PtPd3SiGe3 (Pm) by SevenNet-l3i5 (machine-learned potential) (remark: without LO-TO splitting) → highest zone-center phonon frequency 310 cm-1
B1 Ga1 N1 P1 (P3m1, no. 156) by PBE+D4 (remark: without LO-TO splitting) → highest zone-center phonon frequency 879 cm-1
molybdenum diselenide (MoSe₂), freestanding sheet by PBEsol (remark: without LO-TO splitting) → highest zone-center phonon frequency 356 cm-1
Cd1 Se1 Te1 Zn1 (R3m, no. 160), (10-10) in-plane biaxial strain of +1.2% by MACE-MPA-0 (machine-learned potential) (remark: without LO-TO splitting) → highest zone-center phonon frequency 157 cm-1
Co1 Ni2 Rh1 (Fm-3m, no. 225) by SevenNet-0 (machine-learned potential) (remark: without LO-TO splitting) → highest zone-center phonon frequency 237 cm-1
As1 Br4 Li1 (C2/m, no. 12) by MACE-MPA-0+D3(BJ) (machine-learned potential) (remark: without LO-TO splitting) → highest zone-center phonon frequency 296 cm-1
Co1 Ga5 Y1 (P4/mmm, no. 123) by PET-MAD-S 1.6 (machine-learned potential) (remark: without LO-TO splitting) → highest zone-center phonon frequency 249 cm-1
gamma-indium monoselenide, +0.75% uniaxial deformation along [11-20] by PBE+D3(BJ) (remark: without LO-TO splitting) → highest zone-center phonon frequency 221 cm-1; vs measured: unstrained InSe (gamma (layered), R3m): highest zone-centre phonon 227 cm⁻¹ (Raman)
Hf1 O6 Pb1 Sr1 Zr1 (I-4, no. 82) by PBE (remark: without LO-TO splitting) → highest zone-center phonon frequency 775 cm-1
CsLiPb2Br6 (P4/mmm) by PET-OMAD-S (machine-learned potential) (remark: without LO-TO splitting) → highest zone-center phonon frequency 165 cm-1
Al2 S1 Se1 (Pmn2₁, no. 31) by PBE (remark: without LO-TO splitting) → highest zone-center phonon frequency 459 cm-1
half-Heusler NiTiSb, cell parameters taken from NiMnSb by AM05 (remark: without LO-TO splitting) → highest zone-center phonon frequency 242 cm-1
Sn1 Ta1 Te4, freestanding sheet, ε_biax = +2% in plane by PET-OMAD-S (machine-learned potential) (remark: without LO-TO splitting) → highest zone-center phonon frequency 175 cm-1
pyrite-type palladium diantimonide by PBE (remark: without LO-TO splitting) → highest zone-center phonon frequency 181 cm-1
cadmium chloride (CdCl₂), freestanding sheet, ε_biax = +0.8% in plane by SevenNet-0 (machine-learned potential) (remark: without LO-TO splitting) → highest zone-center phonon frequency 193 cm-1
fluorite-type LuH2 (Fm-3m) by r2SCAN (remark: without LO-TO splitting) → highest zone-center phonon frequency 1226 cm-1; vs measured: highest zone-centre phonon 1200 cm⁻¹ (powder, Raman spectroscopy)
beta-Li3N (P63/mmc) by PBEsol (remark: without LO-TO splitting) → highest zone-center phonon frequency 617 cm-1
Ru1 Si1 V1 (F-43m, no. 216) by LDA (remark: without LO-TO splitting) → highest zone-center phonon frequency 296 cm-1
magnesium indium selenide (MgIn₂Se₄) (I-42d, no. 122) by PBE+D3(BJ) (remark: without LO-TO splitting) → highest zone-center phonon frequency 285 cm-1
hexagonal-diamond Ge (P63/mmc), +1.5% biaxial strain in the (0001) plane, other dimensions held by Tersoff (force field) (remark: without LO-TO splitting) → highest zone-center phonon frequency 321 cm-1; vs measured: unstrained Ge (4-layer polytype, P63/mmc): highest zone-centre phonon 299 cm⁻¹ (powder, Raman)
C1 Ge3 (P-4m2, no. 115) by LDA (remark: without LO-TO splitting) → highest zone-center phonon frequency 604 cm-1
kalsilite KAlSiO₄ (P31c, no. 159), (0001) in-plane biaxial strain of -2% by PBEsol (remark: without LO-TO splitting) → highest zone-center phonon frequency 1097 cm-1
hexagonal diamond silicon, +1.2% uniaxial deformation along [1-100] by SCC-DFTB (tight binding) (remark: without LO-TO splitting) → highest zone-center phonon frequency 507 cm-1; vs measured: unstrained Si (4-layer polytype, P63/mmc): highest zone-centre phonon 516 cm⁻¹ (powder, Raman at room temperature)
Sb1 Sc1 Se1 Te2, freestanding sheet, ε_biax = +1.2% in plane by PET-OMAD-S (machine-learned potential) (remark: without LO-TO splitting) → highest zone-center phonon frequency 241 cm-1